## L12 Ni3Ge in Pm-3m, cubic, biaxial ε∥ = -3%, (111) plane
hybrid DFT (HSE06) results
calculated band gap: 0.00 eV

## 2H-SiC
PBEsol+D3(BJ) results
calculated band gap: 2.17 eV
experimental value: band gap 3.33 eV (2H, indirect)

## MgZnSSe in Cc
hybrid DFT (HSE06) results
calculated band gap: 3.40 eV

## Pb3CdTeS3 in Pmmm
MN12-SX results
calculated band gap: 0.61 eV

## C15 TaCr2, under uniaxial strain of -2% in the [111] direction
hybrid DFT (HSE06) results
calculated band gap: 0.00 eV

## BaSrPt2Ge6 in Amm2, orthorhombic, under uniaxial strain of -1.5% in the [001] direction
hybrid DFT (HSE06) results
calculated band gap: 0.00 eV

## Na2CdSnO4 in I-4
hybrid DFT (HSE06) results
calculated band gap: 3.14 eV

## SrSbBiO6 in P312, trigonal, under uniaxial strain of -3% in the [11-20] direction
OFR2 results
calculated band gap: 1.89 eV

## PbSn2Se3 in P-3m1, trigonal
DFT (PBEsol) results
calculated band gap: 0.00 eV

## cubic SrFeO3, biaxial ε∥ = -1.5%, (110) plane
LDA+SOC results
calculated band gap: 0.00 eV
experimental value: SrFeO3 (Pm-3m): band gap 0.0 eV (film, ellipsometry)

## RbBrF in I4/mmm, tetragonal, cell parameters taken from RbIF
DSH results
calculated band gap: 5.97 eV

## In2TlAl2Sb5 in Imm2, orthorhombic
DFT (r2SCAN) results
calculated band gap: 0.22 eV